| Compound | Space group | Case | Method | Remark | Result | measured |
|---|---|---|---|---|---|---|
| hexagonal FeGe | - | - | PBEsol+SOC | - | total magnetic moment per atom 0.6 μB/atom | FeGe (P213): net moment 0.5 μB/atom (on a bulk sample) |
| GeBr4 | C2/c | at 8 GPa | mBEEF | - | calculated minimum direct energy gap 3.275 eV | - |
| CaAgSb | Pnma | biaxial ε_∥ = +1.5%, (001) plane | DFT-HSE06 | - | maximum distance from Sb to its first-shell neighbors 3.335 Å; ε_zz (z normal to the (001) plane) -1.263 % | - |
| Rb3TaTe4 | I-43m | - | DFT-HSE06 | - | unit-cell parameter a 8.918 Å; theoretical density 4.437 g cm⁻³; average nearest-neighbour interatomic distance 3.000 Å | - |
| NbSe₂ | Fmm2 | - | LAK | - | electronic DOS in a window of about ±0.2 eV centered on the Fermi energy 0.903 states/eV per atom; mean Fermi speed 2.327 10⁵ m/s | - |
| TiPtNi₂Si₄ | Pm | uniaxial strain ∥ [001]: -1% | WC | - | electronic DOS in a window of about ±0.2 eV centered on the Fermi energy 0.571 states/eV per atom; E_strain 0.460 meV per atom; uniaxial stress (+ tensile, − compressive) -1.120 GPa | - |
| Ti₄GeN₂ | Cmcm | - | PET-OMAD-S (machine-learned potential) | - | formation enthalpy -1.5 eV per atom | - |
| TiVIr₆ | P6̄m2 | external pressure of 5 GPa | DFT-PBEsol | - | calculated band gap 0.0 eV | - |
| Ru3MoN2 | P3m1 | - | DFT-r2SCAN | - | theoretical density 10.50 g cm⁻³; average nearest-neighbour interatomic distance 2.118 Å; unit-cell parameter a 2.764 Å; cell length c 10.20 Å; average Ru-site bond length (3 nearest neighbors) 2.117 Å | - |
| ordered Ga₀.₅Al₀.₅N | P3m1 | ordered P3m1 structure with 12% unlike-atom pairs | PET-OMAD-S (machine-learned potential) | - | E − E(P3m1 order, 25% unlike pairs) -0.113 meV per atom | - |
| Ti₂PtNiSi₂ | R3m | uniaxially strained by +2.4% along [112̄0], zero transverse strain | SCAN+rVV10 | - | E_strain 8.399 meV per atom; uniaxial stress (+ tensile, − compressive) 7.026 GPa | - |
| Al₈C₂S₇O | Cm | biaxial ε_∥ = +0.75%, (010) plane | DD-RSH-CAM | - | calculated minimum direct energy gap 3.566 eV | - |
| RbKLiP | P63mc | - | DFT (LDA) | doubtful: it relaxed to a cell whose proportions differ from the given one's by over 8% | reciprocal of the direction-averaged inverse hole effective mass 1.035 m_0 | - |
| Ba₂PH | P4/nmm | - | DFT-r2SCAN | - | conduction-band effective mass 0.32 m_0 | - |
| RbCrSe2 | R-3m | - | WC | - | formation enthalpy -0.8 eV per atom | - |
| ordered ZrS₁.₅Se₀.₂₅Te₀.₂₅ | P3m1 | - | SCAN+rVV10 | - | cell volume per atom 24 Å3/atom | - |
| ordered ScSbS₁.₅Te₁.₅ | P2/m | - | r2SCAN+D3(BJ) | - | average Sc-site bond length (6 nearest neighbors) 2.763 Å | - |
| TiRh | P4/mmm | - | r2SCAN+rVV10 | - | cell volume per atom 15 Å3/atom | volume 14.60 Å³/atom (diffraction) |
| CuTa2O6 | P-421m | - | WC | - | total magnetic moment per atom 0.1 μB/atom | - |
| Mg2Au2Ga | Immm | - | DFT (LDA) | - | electronic DOS in a window of about ±0.2 eV centered on the Fermi energy 0.276 states/eV per atom | - |
| Sb₂S₃ | R3̄c | - | r2SCAN-L | - | optical transition energy (median) 3.620 eV | - |
| beta-O | R-3m | - | vdW-DF-C09 | - | maximum site-projected spin moment 1.000 Bohr magnetons | - |
| C₁₄H₈Fe₂N₆O₄S₄ | P1̄ | external pressure of 2 GPa | HSE06+D3 | - | unit-cell parameter a 7.639 Å; b-axis length 8.154 Å; cell length c 8.466 Å; theoretical density 2.122 g cm⁻³; average nearest-neighbour interatomic distance 1.258 Å; minimum first-shell distance around Fe 1.739 Å | C14H8Fe2N6O4S4 (P-1): a = 7.395, b = 8.274, c = 9.153 Å (single crystal, 273 K, single-crystal X-ray diffraction, on the paper's own axes) |
| AlB4N5 | I-4m2 | - | PET-MAD-S 1.6+D3(BJ) (machine-learned potential) | - | softest optical mode frequency at q = 0 (negative if unstable) 263.6 1/cm | - |
| Ta2WS4Te2 | P3m1 | - | rev-vdW-DF2 | - | cell volume per atom 22 Å3/atom | - |
| TiCrIrZn | F-43m | -1% uniaxial strain along [001] | r2SCAN-L | - | electronic DOS in a window of about ±0.2 eV centered on the Fermi energy 0.208 states/eV per atom; mean Fermi speed 2.222 10⁵ m/s; spin polarization around the Fermi energy -23.62 %; maximum site-projected spin moment 3.089 Bohr magnetons; uniaxial stress (+ tensile, − compressive) -1.397 GPa | - |
| Ir | - | biaxial ε_∥ = +3%, (110) plane | optB88-vdW | - | electronic DOS in a window of about ±0.2 eV centered on the Fermi energy 1.085 states/eV per atom; mean Fermi speed 6.914 10⁵ m/s; E_strain 52.84 meV per atom; average in-plane stress (σ_xx + σ_yy)/2 (tensile > 0) 18.34 GPa | - |
| W₂TiVO₈ | Cmmm | - | DFT-HSE06 | not the ground state | cell volume per atom 11 Å3/atom | - |
| Rh₂Ag | P3̄m1 | cell parameters taken from Rh₂Pd | vdW-DF2 | - | electronic DOS in a window of about ±0.2 eV centered on the Fermi energy 1.136 states/eV per atom; mean Fermi speed 3.778 10⁵ m/s | - |
| CaCo2Si2 | I4/mmm | - | DFT-PBEsol | - | elastic modulus C33 188.7 GPa; elastic modulus C44 92.38 GPa; polycrystalline Poisson's ratio ν (Hill average) 0.217; longitudinal wave speed c_L in a polycrystal 6.994 km/s; transverse sound velocity v_t of the polycrystalline aggregate 4.204 km/s; elastic Debye temperature θ_D 567.7 K | - |
| PtSeO₄ | Cmcm | - | optB88-vdW | - | calculated band gap 0.2 eV | - |
| TaRuCo₂ | P4/mmm | uniaxially strained by +2.4% along [100], zero transverse strain | DFT-PBEsol | - | softest optical mode frequency at q = 0 (negative if unstable) 137.1 1/cm | - |